| Compound | Space group | Case | Method | Remark | Formation energy per atom [eV atom⁻¹] | lab value |
|---|---|---|---|---|---|---|
| KOs2O6 | Fd-3m | - | RPBE | - | -1.08 | - |
| CrF3 | R-3c | - | r²SCAN+rVV10 | - | -3.13 | formation enthalpy -1159 kJ/mol (hexagonal, 298 K) |
| α-ThC₂ | C2/c | - | DFT (PBEsol) | - | -0.25 | formation enthalpy -117.2 kJ/mol (monoclinic, 298 K) |
| orthorhombic PdGe | - | - | SCAN | - | -0.53 | - |
| erbium bismuth tungsten oxide (ErBiW₂O₉) | Pnma | - | BEEF-vdW | - | -2.35 | - |
| β-HfB₂O₅ | - | - | r²SCAN+rVV10 | - | -3.10 | - |
| Cs₂AgSbCl₆ double perovskite | Fm-3m | - | vdW-DF2 | - | -1.56 | - |
| antiperovskite Fe₄N | - | structure relaxed at the r²SCAN level | RPA | - | -0.07 | formation enthalpy -11.09 kJ/mol, or -0.02299 eV/atom (298 K) |
| intermetallic Zr₅Sn₃ | P6₃/mcm | - | PET-OMat (a learned potential that was trained on PBE), at its own relaxed structure and not DFT's | - | -0.57 | formation enthalpy -0.7379 eV/atom (direct synthesis calorimetry) |
| scandium chloride (ScCl₃) | R-3 | - | r²SCAN+D4 | - | -2.50 | formation enthalpy -220.7 kcal/mol (298 K, solution calorimetry) |
| Cs3Sb2I9 | P-3m1 | - | revPBE | - | -0.91 | - |
| calcium copper oxide (Ca₂CuO₃) | Immm | - | r2SCAN meta-GGA | - | -2.43 | - |
| cesium bismuth selenide (CsBi₃Se₅) | Pnma | - | revPBE+D3 | - | -0.59 | - |
| orthorhombic BaSi₂O₅ | - | - | r²SCAN+D4 | - | -3.21 | formation enthalpy -609 kcal/mol, or -3.301 eV/atom (298 K) |
| ICl | P2₁/c | - | HSE06 hybrid DFT | it relaxed far from the starting structure | -0.15 | formation enthalpy -8.44 kcal/mol (α, 298 K) |
| NiAs-type PtSn | - | - | r²SCAN+D4 | - | -0.61 | formation enthalpy -117 kJ/mol (NiAs type, 298 K) |
| tin fluoride (SnF₄) | I4/mmm | - | r²SCAN+D4 | - | -2.65 | formation enthalpy -1171 kJ/mol |
| MnSiO₃ clinopyroxene | - | - | SCAN | - | -2.59 | MnSiO3 (rhodonite, P-1): formation enthalpy -1319 kJ/mol (298.15 K) |
| BN | F-43m | - | HSE06 hybrid DFT | - | -1.29 | formation enthalpy -266.9 kJ/mol (powder, 298.15 K, fluorine bomb calorimetry) |
| Zn2GeO4 | R-3 | - | B3LYP | - | -1.76 | - |
| Rb₂CO₃ | P2₁/c | structure relaxed at the r²SCAN level | RPA | - | -1.90 | formation enthalpy -269.6 kcal/mol (298 K) |
| B2 LaMg | Pm-3m | - | HSE06+D3 | - | -0.15 | formation enthalpy -24.3 kJ/mol (298 K) |
| RbTiO(AsO4) | Pna21 | - | BLYP | - | -2.18 | - |
| EuZnGeS₄ | Fddd | - | DFT-LDA | - | -1.02 | - |